Computed values

1. rhombohedral As1 Cs3 Cu1 Rb2 Sb1 (space group R3m): PBEsol CBM effective mass 0.20 m₀
2. tetragonal Ag1 Ti1 Zn6 (space group P4/mmm): r2SCAN average volume per atom 14.8 A^3/atom
3. MnAlSn (space group P4/nmm), spins 90° spiral: LDA net magnetization 0.00 μ_B/atom
4. hexagonal Cu1 La3 S7 Zr1 (space group P63), -2.4% equibiaxial strain in (10-10): HSE06 CBM effective mass 0.74 m₀
5. Pt2Pd3Ni3 (space group Pmmm): LDA DOS near E_F (about ±0.2 eV) 1.679 states/eV per atom, spin polarization ratio near the Fermi energy -49.48 %, maximum spin magnetic moment on a single atom 0.701 μ_B
6. tetragonal Ru2 Si2 U1 (space group I4/mmm): HSE06 (remark: not the ground state; doubtful) average volume per atom 16.4 A^3/atom [observed: volume = 16.37 Å³/atom (diffraction)]
7. rhombohedral Al2 C2 Mo5 N1 (space group R-3m), at 15 gigapascals: r2SCAN average volume per atom 11.9 A^3/atom
8. trigonal As1 B4 N1 Sb2 (space group P3m1): r2SCAN DOS near E_F (about ±0.2 eV) 0.139 states/eV per atom
9. orthorhombic Co4 Ge2 Nb3 Si2 (space group Immm): r2SCAN Debye temperature Θ_D from the average sound velocity 536.6 K
10. triclinic Au1 Mn1 Ni4 (space group P-1), keeping the MnPd4Au lattice: HSE06 DOS near E_F (about ±0.4 eV) 0.327 states/eV per atom, spin polarization ratio near the Fermi energy -14.53 %, maximum spin magnetic moment on a single atom 4.540 μ_B
11. Zr2NiGa3 (space group R-3m): mBEEF DOS near E_F (about ±0.2 eV) 0.844 states/eV per atom
12. orthorhombic Hg4 Se4 Te1 Zn1 (space group Imm2), +2% equibiaxial strain in (001): r2SCAN average volume per atom 29.7 A^3/atom
13. orthorhombic Cd1 Ge1 P2 (space group Amm2): LDA (remark: doubtful: it includes the strain energy of another functional's geometry) total-energy difference E − E(ordered I-42d) 111.2 meV/atom
14. hexagonal Ag1 Cu3 (space group P63/mmc): r2SCAN average volume per atom 13.0 A^3/atom
15. tetragonal Co1 Ta2 Zn1 (space group P4/mmm): PBEsol wavenumber of the lowest-lying optical phonon at the Brillouin zone centre (negative if imaginary) 100.4 1/cm
16. U2Co3Si (space group P63/mmc): LDA net magnetization 0.00 μ_B/atom
17. tetragonal Ge1 O4 Si1 (space group I-4): PBEsol CBM effective mass 0.55 m₀
18. orthorhombic Nb5 Sb1 (space group Cmmm): optB88-vdW computed bandgap energy 0.00 eV
19. tetragonal Fe1 Ni9 Zn2 (space group P4/mmm), at 2.5 gigapascals: PBEsol average volume per atom 10.6 A^3/atom
20. tetragonal Au3 Cu1 La2 Sn4 (space group P-4m2), -0.8% equibiaxial strain in (110): r2SCAN DOS near E_F (about ±0.2 eV) 0.363 states/eV per atom, energy relative to the unstrained structure 1.429 meV/atom, average in-plane stress (σ_xx + σ_yy)/2 (tensile > 0) -1.086 GPa
21. trigonal Pb5 S3 Te3 Zn1 (space group P3m1), keeping the Pb5CdS3Te3 lattice: evGW0@r2SCAN computed bandgap energy 1.07 eV
22. orthorhombic Br1 Cl3 Fr3 Rb1 (space group Amm2): PBEsol shear sound speed (polycrystalline) 1.175 km s⁻¹, Debye temperature Θ_D from the average sound velocity 111.8 K
23. trigonal Se6 V1 W2 (space group P-31m): LDA E_f -0.49 eV per atom
24. tetragonal Ga10 La2 Ni1 (space group I4/mmm): PBEsol E_f -0.52 eV per atom
25. tetragonal N1 V2 (space group P42/mnm): rev-vdW-DF2 computed bandgap energy 0.00 eV
26. orthorhombic Al1 O1 Zr3 (space group Cmcm): HSE06 computed bandgap energy 0.00 eV
27. tetragonal Al4 Ga2 P3 Sb3 (space group P-4m2), ordered P-4m2 structure with 22% unlike-atom pairs: PBE0-1/3 computed direct gap E_g,dir 2.224 eV
28. monoclinic Br1 Cr1 Se1 (space group C2/m): TPSSh net magnetization 1.00 μ_B/atom
29. monoclinic C12H8AuN5O3 (space group C2): HISS+SOC computed bandgap energy 3.05 eV
30. L12 ScIr3, at 2 gigapascals: WC computed bandgap energy 0.00 eV
31. Ca4BiS2Cl (space group I4/mmm): r2SCAN Debye temperature Θ_D from the average sound velocity 318.6 K
32. Mn2NiSi (space group I4/mmm): WC net magnetization 0.77 μ_B/atom